BiScO3 in R3c, No. 161 by PBE => volume 14.1 Å³/atom [experiment: BiScO3 (C2): volume = 13.73 Å³/atom (diffraction)]
MnFe3Pt4 in I4/mmm by revTPSS (remark: not the ground state) => magnetic moment 1.76 μB/atom
SnSi5 in P3m1, No. 156, shear strain of +3.6% between the [0001] and [11-20] directions by LDA (remark: without LO-TO splitting) => highest zone-center phonon 491 cm-1
HfPtS2Te2, sheet by PBEsol (remark: doubtful) => work function 4.49 eV
ZnPt3O6 in Cmmm, No. 65 by rSCAN => volume 11.3 Å³/atom
GeSb2Te4 (GST124) in I-4m2, No. 119, pressurized to 3 GPa by PBEsol => volume 29.0 Å³/atom
Hf2Ti3C2N3 in Imm2, No. 44, +1% biaxial strain parallel to (001) by r²SCAN => longest distance from Hf to its first shell of neighbours 2.315 Å, strain normal to the (001) plane -0.491 %
SnO2 (tin dioxide) in C2/c, No. 15 by PBE => lattice constant a 10.01 Å, lattice constant b 5.578 Å, lattice constant c 7.412 Å, density 4.968 g/cm³, mean distance to the nearest neighbour 1.978 Å, β of the conventional cell 103.1 ° [experiment: SnO2 (tetragonal, hexagonal or orthorhombic): density = 6.95 g/cm³]
A-type yttrium oxide in P-3m1, No. 164, -0.5% biaxial strain parallel to (0001) by revPBE => volume 13.9 Å³/atom [experiment: unstrained Y2O3 (Ia-3): volume = 14.91 Å³/atom (diffraction)]
NbOTe in Cmmm by PBE => density of states within about 0.2 eV of the Fermi level 0.708 states/eV per atom
PbSnO3 (lead metastannate) in Pnma, No. 62 by PW91 (remark: doubtful: it includes the strain energy of another functional's geometry) => formation energy -1.40 eV/atom
WCoP in Pnma, No. 62, pressurized to 6 GPa by PBE => density of states within about 0.4 eV of the Fermi level 0.626 states/eV per atom